DFT results

Al5Ga3O12 [P1, no. 1] by SCAN+rVV10 -> energy of mixing from Ga2O3 and Al2O3 in the Pbcn structure 2.194 meV/atom
Sr2ScO3Cl [P4/nmm, no. 129] by AM05 -> volume 16.7 Å³ per atom
La2TiO5 [Cmcm, no. 63] by PBEsol -> volume 16.2 Å³ per atom; vs observed: La2TiO5 (Pnma): volume 15.32 Å³/atom (diffraction)
Ti2WIn [P4/mmm, no. 123] by HSE06 -> theoretical band gap 0.00 eV
In3BAs4 [Pmm2, no. 25] by r2SCAN -> density 5.613 g/cm³, mean distance to the nearest neighbour 2.372 Å, lattice constant a 4.049 Å, lattice constant b 8.183 Å, lattice constant c 5.847 Å, mean distance from the B site to its 4 nearest neighbours 2.205 Å
NaAg5Po2F2 [I4/mmm, no. 139] by LDA (remark: doubtful: the cell and its end members may not have kept one structure) -> energy of mixing from Na3PoF and Ag3PoF in the Pm-3m structure -36.93 meV/atom
ZnNi2Sb [Fm-3m, no. 225] by r2SCAN -> density of states within about 0.2 eV of the Fermi level 0.340 states/eV per atom, mean Fermi velocity 7.294 10⁵ m/s
AgCuAl2O4 [P-6m2, no. 187] by PET-OMAD-S (machine-learned potential) -> volume 10.4 Å³ per atom
TiMnTe4 [P-3m1] by HSE06 -> theoretical band gap 0.00 eV
Ba2Ga2O5 [C2/m, no. 12] by PBEsol -> electron effective mass 0.34 electron masses
V7W [I4/mmm, no. 139] by HISS -> theoretical band gap 0.00 eV
Ti3AlN2 [P63/mmc] by r2SCAN -> volume 11.9 Å³ per atom
Cs2CaMgP2 [P-4m2, no. 115] by PBEsol -> lowest optical phonon at the zone centre (negative if imaginary) 54.73 cm⁻¹, mean electronic relative permittivity 6.473, mean lattice thermal conductivity at 300 K 1.495 W/(m K), lattice thermal conductivity across the c axis at 300 K 1.835 W/(m K), lattice thermal conductivity along the c axis at 300 K 0.816 W/(m K), mean lattice thermal conductivity at 300 K with a single isotope of each element 1.504 W/(m K)
TiNb3Pd8 [Immm, no. 71] by PBEsol -> density of states within about 0.4 eV of the Fermi level 0.605 states/eV per atom, highest zone-centre vibration of the computed cell 232.0 cm⁻¹
Ba2GaTe4 [P2_1/m, no. 11] by r2SCAN -> volume 37.4 Å³ per atom
HfTi2InC [P4/mmm, no. 123] by HSE06 -> theoretical band gap 0.00 eV
Cd4LaY [F-43m, no. 216] by PBEsol -> phonon-limited resistivity at 300 K 50.8 μΩ cm
Ca2PtNiGe2 [P-4m2, no. 115] by MS-B86bl -> density of states within about 0.2 eV of the Fermi level 0.693 states/eV per atom
ScGa2 [P6/mmm, no. 191] by r2SCAN -> formation energy -0.62 eV per atom
NiCuIn4 [P4/mmm, no. 123], under 1.5 GPa pressure by PBEsol -> volume 19.4 Å³ per atom
Pb5SSe4 [I4/mmm, no. 139] by PBEsol -> hole mass (harmonic mean over directions) 0.122 m_e
TlCdFBr2 [P21/m], -0.5% biaxial strain in the (001) plane by rVV10 -> theoretical smallest direct gap 2.849 eV
SrLi2GeS2Se2 [C2] by rev-vdW-DF2 -> volume 22.7 Å³ per atom
Ba3NAs [P6_3/mmc, no. 194] by PBEsol (remark: without LO-TO splitting) -> highest zone-center phonon 461 cm⁻¹